{"compound": "CaPbTe2", "space_group": "R-3m", "method": "r2SCAN+rVV10", "volume [Å³/atom]": 33.5}
{"compound": "Lu2O2Te", "space_group": "Pnma", "method": "r²SCAN", "volume [Å³/atom]": 18.6}
{"compound": "Ca15NiO16", "space_group": "Immm", "method": "r2SCAN0", "volume [Å³/atom]": 13.3}
{"compound": "Ba3MgCdAs2Se2", "space_group": "R3m", "method": "r2SCAN+rVV10", "volume [Å³/atom]": 30.9}
{"compound": "ThMn2Pt3Sb3", "space_group": "Imm2", "method": "r²SCAN", "volume [Å³/atom]": 22.6}
{"compound": "SrCa12Bi4Se2Br10", "space_group": "I4/mmm", "method": "r²SCAN", "volume [Å³/atom]": 32.6}
{"compound": "Cs8BiTa7Si8S40", "space_group": "P1", "method": "HSEsol", "volume [Å³/atom]": 26.0}
{"compound": "NaMg2GaTe4", "space_group": "I-42m", "method": "r2SCAN+rVV10", "volume [Å³/atom]": 33.4}
{"compound": "BaY2PdO5", "space_group": "P4/mbm", "method": "r2SCAN+rVV10", "volume [Å³/atom]": 13.7, "observed": "volume 13.78 Å³/atom (diffraction)"}
{"compound": "Pd4B", "space_group": "P6_3/mmc", "method": "r²SCAN", "volume [Å³/atom]": 13.8}
{"compound": "ordered Sn0.75Ge0.25Se", "space_group": "Pmc2_1", "system": "without spin polarization", "method": "r2SCAN+rVV10", "volume [Å³/atom]": 26.4}
{"compound": "TlNi3S4", "space_group": "Fmm2", "method": "r²SCAN", "volume [Å³/atom]": 22.9}
{"compound": "WHg7As7P6", "space_group": "R3", "method": "r2SCAN+rVV10", "volume [Å³/atom]": 23.9}
{"compound": "Sc7Hf12ZrMo4N24", "space_group": "C2", "method": "r²SCAN", "volume [Å³/atom]": 11.3}
{"compound": "Tl2BaCa6Sn2As2Se7", "space_group": "P-3m1", "method": "r2SCAN+rVV10", "volume [Å³/atom]": 28.0}
{"compound": "Ti25Mo5N29", "space_group": "P4/m", "method": "PBEsol", "volume [Å³/atom]": 9.5}
{"compound": "PbBi2O4", "space_group": "Pcc2", "method": "optB86b-vdW", "volume [Å³/atom]": 18.2}
{"compound": "OsSbSe", "space_group": "P2_1/c", "method": "r2SCAN+rVV10", "volume [Å³/atom]": 20.2}
{"compound": "Y2ThO4ClF", "space_group": "P-3m1", "method": "r²SCAN", "volume [Å³/atom]": 16.1}
{"compound": "Rb3Rh2I9", "space_group": "P6_3/mmc", "method": "vdW-DF-cx", "volume [Å³/atom]": 37.5}
{"compound": "ZnHfN2", "space_group": "C2/m", "method": "r²SCAN", "volume [Å³/atom]": 12.3}
{"compound": "CaIn2As2", "space_group": "R-3m", "method": "r²SCAN", "volume [Å³/atom]": 26.9}
{"compound": "Cs5F4", "space_group": "P-3m1", "method": "r²SCAN", "volume [Å³/atom]": 33.4}
{"compound": "TaNb4Bi", "space_group": "Pmmn", "method": "r²SCAN", "volume [Å³/atom]": 21.4}
{"compound": "rhombohedral perovskite BiAlO3", "method": "r2SCAN+rVV10", "volume [Å³/atom]": 11.0}
{"compound": "Fe17Pt2", "space_group": "Fmmm", "method": "r²SCAN", "volume [Å³/atom]": 12.4}
{"compound": "CaZr(AsO4)(PO4)", "space_group": "I-4m2", "method": "r²SCAN", "volume [Å³/atom]": 11.8}
{"compound": "Ba3Ga3Sn2SbO14", "space_group": "P321", "method": "r²SCAN", "volume [Å³/atom]": 15.4}
{"compound": "half-Heusler ScNiSb", "method": "r2SCAN+rVV10", "volume [Å³/atom]": 18.5}
{"compound": "Hf18Te17", "space_group": "P4mm", "method": "r2SCAN+D3", "volume [Å³/atom]": 25.4}
{"compound": "AgMg8Cd7Te16", "space_group": "Pm", "method": "r²SCAN", "volume [Å³/atom]": 34.3}
{"compound": "HfTa2O7", "space_group": "Cm", "method": "r²SCAN", "volume [Å³/atom]": 14.1}